Computed values

Compound & Symmetry & Case & Functional & Remark & Result & measured \\
\hline
LiNbO3-type magnesium metasilicate & - & - & r2SCAN meta-GGA & - & B$_0$ 246 GPa & MgSiO3 (perovskite): bulk modulus 264 GPa (single crystal, adiabatic, aggregate average, Brillouin spectroscopy) \\
NaH2N & P-421m & -1.5% biaxial strain in the (001) plane, other dimensions held & HSE06+D3 & - & softest optical mode frequency at q = 0 (negative if unstable) 146.3 cm⁻¹ & - \\
tetragonal RhPdNi$_2$Ge$_2$ & No. 99 & - & r2SCAN meta-GGA & - & bulk resistivity × MFP, c direction 18.88 10⁻¹⁶ Ω m² & - \\
AgAuCl4 & C2/c & +2% biaxial strain in the (001) plane & PET-OMAD-S+D3(BJ) (machine-learned potential) & - & mean atomic volume 22.5 Å^3/atom & unstrained AgAuCl4 (C2/c): volume 24.88 Å³/atom (diffraction) \\
Ta2Al3Si & Fmmm & - & DFT (PBEsol) & without LO-TO splitting & ω$_{max}$(Γ) 425 cm⁻¹ & - \\
tetragonal ordered PbS$_{0.25}$Se$_{0.75}$ & No. 123 & - & DFT-LDA & - & formation enthalpy -0.54 eV atom⁻¹ & - \\
hexagonal SnWS$_4$ & No. 187 & - & rVV10 & - & density of states within about 0.2 eV of the Fermi energy 0.102 states/eV per atom & - \\
rhombohedral Co$_4$P$_4$SeS$_3$ & No. 146 & -1.2% isotropic strain within the (10$\bar{1}$0) plane & DSH & - & computed bandgap energy 2.13 eV & - \\
tetragonal MgMoO$_4$ (magnesium molybdate) & No. 141 & - & r2SCAN meta-GGA & doubtful: it includes the strain energy of another functional's geometry & formation enthalpy -2.45 eV atom⁻¹ & MgMoO4 (C2/m): formation enthalpy -335.5 kcal/mol (298 K) \\
β-Sn & I41/amd & +1.5% uniaxial strain along [100] & HSE06 hybrid DFT & - & mean atomic volume 27.5 Å^3/atom & unstrained Sn (I41/amd): volume 27.05 Å³/atom (diffraction) \\
monoclinic Sr$_2$In$_2$O$_2$Te$_3$ & No. 12 & - & r2SCAN+D4 & - & harmonic mean of the directional hole effective masses 0.340 m_e & - \\
Ta2NbRu2Cu & P4mm & - & DFT (PBEsol) & - & unit-cell edge length a 3.023 angstrom; cell parameter along the c axis 10.06 angstrom; ρ$_{calc}$ 13.02 g/cm³; average nearest-neighbor distance ⟨d$_{NN}$⟩ 2.685 angstrom & - \\
ScSeCl & F-43m & - & vdW-DF-C09 & doubtful & CBM effective mass 0.77 m_e & - \\
hexagonal MgAl$_2$B$_6$ & No. 191 & - & DFT (PBEsol) & - & formation enthalpy -0.13 eV atom⁻¹ & - \\
orthorhombic B$_4$PAsSb$_2$ & No. 38 & - & r2SCAN meta-GGA & - & unit-cell edge length a 3.498 angstrom; unit cell dimension b 6.996 angstrom; cell parameter along the c axis 9.980 angstrom; ρ$_{calc}$ 5.338 g/cm³; average nearest-neighbor distance ⟨d$_{NN}$⟩ 2.088 angstrom; shortest bond length from Sb to its first coordination sphere 2.208 angstrom & - \\
LiNbO3-type MgTiO3 & R3c & - & optB88-vdW & - & harmonic mean of the directional hole effective masses 1.957 m_e & - \\
rhombohedral YNi$_2$Ge & No. 166 & - & SevenNet-l3i5 (machine-learned potential) & - & B$_0$ 108 GPa & - \\
rhombohedral MgTa$_2$C & No. 166 & - & DFT (PBEsol) & - & elastic constant C$_{13}$ 63.50 GPa; elastic constant C$_{33}$ 238.6 GPa; elastic constant C$_{44}$ 51.71 GPa; isotropically averaged Drude plasma energy 2.899 eV; bare in-plane plasma frequency ω$_p$,ab 2.760 eV; unscreened plasma frequency along c 3.158 eV & - \\
LiZrCu4 & F-43m & +4.5% shear strain between [110] and [001] & r2SCAN meta-GGA & - & average nearest-neighbor distance ⟨d$_{NN}$⟩ 2.539 angstrom; shortest bond length from Cu to its first coordination sphere 2.393 angstrom; longest Cu–X distance (X = first-shell neighbor) 2.508 angstrom & - \\
SrCuO6I & P312 & +0.75% uniaxial strain along [1-100] & AM05 & - & total magnetic moment per atom 0.22 μB/atom & - \\
PbSn3Se2S2 & Cmmm & - & DFT (PBEsol) & - & B$_0$ 58 GPa & - \\
ilmenite-type zinc metasilicate & - & - & HSE06 hybrid DFT & - & computed bandgap energy 5.93 eV & - \\
tetragonal SrPd$_2$SiAs & No. 107 & constrained to the SrPd$_2$SiP lattice & r2SCAN meta-GGA & without LO-TO splitting & ω$_{max}$(Γ) 358 cm⁻¹ & - \\
tetragonal HfZrGe$_2$As$_2$ & No. 99 & - & HSE06 hybrid DFT & - & formation enthalpy -0.79 eV atom⁻¹ & - \\